Simulation summary

Crystal & Symmetry & Case & Theory & Remark & Average volume per atom [A^3/atom] & experiment \\
\hline
tetragonal Al1 As2 Tl1 Zr1 & P-4m2 & - & DFT (PBEsol) & - & 26.2 & - \\
rhombohedral C1 Ge3 Si1 & R3m & under uniaxial strain of -1% in the [0001] direction & PET-OMat-S (machine-learned potential) & - & 18.2 & - \\
Ba2TiSnO6 & Pmm2 & -0.5% biaxial strain in the (010) plane & PET-OMat-S (machine-learned potential) & - & 14.0 & - \\
orthorhombic Fe2 Ni1 P2 V1 & Pmc21 & - & DFT (PBE) & - & 11.8 & - \\
Ag2CoCrO4 & C2/m & - & PBE+U & - & 11.3 & - \\
tetragonal Fe1 Ni3 Pd3 Pt1 & P-4m2 & - & DFT (PBEsol) & - & 12.8 & - \\
trigonal Au2 Pb1 S5 Sn1 & P3m1 & - & vdW-DF-cx & - & 21.0 & - \\
monoclinic Ag1 In2 & C2/m & - & DFT (PBE) & doubtful & 23.5 & Ag1 In2 (I4/mcm): volume 22.17 Å³/atom (diffraction) \\
InGaP2 & P3m1 & - & DFT (PBEsol) & - & 22.7 & - \\
cubic F6 Ga1 K3 & Fm-3m & - & DFT (PBEsol) & - & 16.7 & volume 16.26 Å³/atom (diffraction) \\
cubic Cu1 Li2 Sb1 & F-43m & (001) biaxial strain, ε = -1% & DFT (PBEsol) & - & 15.2 & - \\
GeSi3C & R3m & - & MACE-MPA-0 (machine-learned potential) & - & 16.7 & - \\
δ′-NbN & P63/mmc & (0001) biaxial strain, ε = +0.8% & DFT (PBE) & - & 10.8 & unstrained NbN (P63/mmc): volume 10.55 Å³/atom (diffraction) \\
trigonal N3 Sc2 Y1 & P-3m1 & - & DFT (PBEsol) & - & 12.2 & - \\
tetragonal ordered Ba0.5Ca0.5HfO3 & P4/mmm & - & MACE-MPA-0 (machine-learned potential) & - & 14.3 & - \\
rhombohedral Hg1 Mn1 S1 Se1 & R3m & - & PET-OMat-S (machine-learned potential) & - & 23.7 & - \\